MACE-MPA-0 (machine-learned potential) predicts that TiPt7 (space group I4/mmm) has a bulk modulus B of 250 GPa.
DFT-PBEsol predicts that W2P3 (space group C2/m) has a bulk modulus B of 160 GPa.
DFT-PBEsol predicts that Nb4V2C3 (space group P31m) has a bulk modulus B of 227 GPa.
PET-MAD-S 1.6+D3(BJ) (machine-learned potential) gives In2Al2SSe3 (space group Pm) a bulk modulus B of 30 GPa.
MACE-MPA-0 (machine-learned potential) gives CuAsO4 (space group C2/c) a bulk modulus B of 22 GPa.
SevenNet-0 (machine-learned potential) gives Y2TaNbO8 (space group C2) a bulk modulus B of 138 GPa.
In experiments on WB4 (hexagonal hP10, P63/mmc), the bulk modulus is 262.5 GPa (single crystal, 295 K, single-crystal X-ray diffraction under pressure to 54 GPa). DFT-HSE06 gives WB4 (space group Immm) a bulk modulus B of 310 GPa.
DFT-PBEsol gives PdPt5B4 (space group C2) a bulk modulus B of 254 GPa.
PET-OMat-S (machine-learned potential) gives Ag2Fe2Rh8AlGa3 (space group I4/mmm) a bulk modulus B of 180 GPa.
DFT-PBEsol gives Mn3Fe4Co2Ni (space group Pmmm) (remark: doubtful) a bulk modulus B of 188 GPa.
SevenNet-0 (machine-learned potential) gives Cd2Zn2Se3Te (space group R3m) a bulk modulus B of 46 GPa.
PET-OMat-S (machine-learned potential) predicts that Fe2Co3Ge (space group P-3m1) has a bulk modulus B of 169 GPa.
SevenNet-0 (machine-learned potential) gives Ta8Pb (space group I4/mmm) a bulk modulus B of 162 GPa.
PET-OMat-S (machine-learned potential) gives Co5Te6 (space group R-3) a bulk modulus B of 86 GPa.
SevenNet-l3i5 (machine-learned potential) gives ThPt2Si2 (space group Fmmm) a bulk modulus B of 154 GPa.
MACE-MPA-0 (machine-learned potential) predicts that PtSi2 (space group Fm-3m) has a bulk modulus B of 144 GPa.
PET-MAD-S 1.6 (machine-learned potential) gives Mg2STe (space group P3m1) a bulk modulus B of 44 GPa.
MACE-MPA-0 (machine-learned potential) predicts that Nb12AlSi5C6 (space group P-62m) has a bulk modulus B of 177 GPa.
PET-OMat-S (machine-learned potential) predicts that Ta2NiPd11Al2 (space group I4/mmm) has a bulk modulus B of 175 GPa.
SevenNet-0 (machine-learned potential) gives LiCu2TaSeS3 (space group Cm) a bulk modulus B of 21 GPa.
PET-MAD-S 1.6 (machine-learned potential) gives ScIn3Ga2Al4N10 (space group C2) a bulk modulus B of 176 GPa.
DFT-PBEsol predicts that Cs3Ag3As2 (space group R-3m) has a bulk modulus B of 22 GPa.
SevenNet-0 (machine-learned potential) predicts that Cs2K2ZnBiSb (space group R3m) has a bulk modulus B of 7 GPa.
DFT-r2SCAN predicts that TiMoW4PtAl (space group Pm) has a bulk modulus B of 259 GPa.
PET-OMat-S (machine-learned potential) gives Ca3Zn2Ga (space group P4/mmm) a bulk modulus B of 33 GPa.
DFT-r2SCAN predicts that Sr6HfO8 (space group Fm-3m) has a bulk modulus B of 94 GPa.
DFT-PBEsol predicts that CaPdAlSi2 (space group I-4m2) has a bulk modulus B of 102 GPa.
MACE-MPA-0 (machine-learned potential) predicts that Nb4Mn4Ru4AlGa3 (space group P-43m) has a bulk modulus B of 212 GPa.
PET-OMat-S (machine-learned potential) predicts that CuGaSeTe (space group I212121) has a bulk modulus B of 52 GPa.
PET-MAD-S 1.6 (machine-learned potential) predicts that Mg6Pd2AlGa (space group Pmm2) has a bulk modulus B of 63 GPa.
DFT-PBEsol predicts that Ta2RuCoNi4 (space group Cmmm) has a bulk modulus B of 259 GPa.
MACE-MPA-0 (machine-learned potential) gives MgNiP (space group P4/nmm) a bulk modulus B of 105 GPa.